| Crystal | Symmetry | Case | expt. | Theory | Result |
|---|---|---|---|---|---|
| Fe3GaP | Pm-3m, No. 221 | - | - | DFT-PBEsol | formation energy 0.20 eV per atom |
| Cd2SSe | P-4m2 | - | - | LAK | volume 28.5 Å³ per atom |
| MoReSe4 | P-6m2, No. 187 | - | - | DFT (LDA) | density of states within about 0.2 eV of the Fermi level 0.622 states/eV per atom; largest spin moment on one atom 0.011 μB |
| φ-AgIn2 | - | (100) in-plane biaxial strain of +1.2% | unstrained AgIn2 (I4/mcm): volume 22.17 Å³/atom (diffraction) | DFT-PBEsol | volume 21.8 Å³ per atom |
| Rb3MnZn2F9 | P63/mmc | - | - | PBE+U | largest spin moment on one atom 4.670 μB |
| Zn2PBr | R3m, No. 160 | - | - | PBE+D3(BJ) | formation energy -0.41 eV per atom |
| Pt10AuAlP2 | Pmmm, No. 47 | (001) in-plane biaxial strain of +2.25% | - | MACE-MPA-0 (machine-learned potential) | energy relative to the unstrained cell 8.972 meV/atom; mean in-plane stress, positive in tension 3.884 GPa |
| In2AlP3 | P3m1, No. 156 | - | - | DFT-HSE06 | calculated band gap 1.90 eV |
| Li4NH | I41/a | +1% biaxial strain in the (100) plane | - | revPBE+D3(BJ) | calculated band gap 2.14 eV |
| Sn4S7Te | P3m1, No. 156 | (0001) in-plane biaxial strain of +3% | - | PBE+D3(BJ) | density of states within about 0.4 eV of the Fermi level 0.145 states/eV per atom; energy relative to the unstrained cell 16.14 meV/atom; mean in-plane stress, positive in tension 3.555 GPa |
| LuNiO3 | Pnma | - | - | PBE+U | lattice constant a 5.617 Å; lattice constant b 7.311 Å; lattice constant c 5.118 Å |
| Al2PAs | Pmn2_1, No. 31 | - | - | PET-OMAD-S (machine-learned potential) | shear modulus (Hill average) 38.83 GPa; Young's modulus (Hill average) 99.41 GPa |